Formula; Space group; System; Method; Remark; Result; experiment
V4Ba3O13; C2/c, no. 15; -; r²SCAN0; -; theoretical smallest valence-to-conduction band separation at the same k-point 5.84 eV; -
KAg2PS4; I-42m; on the r2SCAN structure; G0W0 from r²SCAN; -; theoretical electronic band gap 2.5 eV; optical gap 2.92 eV (at an unstated temperature, from a Tauc plot)
Cu3Ba2O4Cl2; I4/mmm, no. 139; -; PBEsol; -; volume 19 Å^3/atom; volume 19.10 Å³/atom (diffraction)
neodymium zirconate (Nd2Zr2O7); Fd-3m, no. 227; -; PBE0; 4f levels left out; theoretical smallest valence-to-conduction band separation at the same k-point 5.98 eV; -
dithallium telluride (Tl2Te); C2/c, no. 15; -; r²SCANh; -; formation energy per atom -0.4 eV/atom; formation enthalpy -92 kJ/mol (298 K)
samarium scandate (SmScO3); Pnma, no. 62; -; BLYP; -; "elastic modulus C33 270 GPa; elastic modulus C44 78.7 GPa; elastic modulus C66 95.6 GPa"; -
PdH; Fm-3m; -; BEEF-vdW; -; volume 9 Å^3/atom; volume 8.12 Å³/atom (diffraction)
ε-FeSi; P213; -; PBEsol; without LO-TO splitting; highest Γ-point phonon frequency 479 cm^-1; highest zone-centre phonon 454 cm⁻¹ (cubic B20, single crystal, 4 K, far-infrared reflectivity)
Ba2TiO4; P21/c; -; r²SCAN; -; volume 18 Å^3/atom; volume 17.61 Å³/atom (diffraction)
calcium acetylide (CaC2); I4/mmm, no. 139; -; r²SCAN; -; formation energy per atom -0.1 eV/atom; formation enthalpy -59.8 kJ/mol, or -0.207 eV/atom (C11, 298 K)
InBiBa2Se5; Cmc21, no. 36; -; r²SCAN, corrected for spin-orbit coupling; -; formation energy per atom -1.4 eV/atom; -
green phase Y211; -; -; PBEsol; -; formation energy per atom -2.8 eV/atom; formation enthalpy -2660 kJ/mol (orthorhombic Pnma, 298 K, dissolution calorimetry)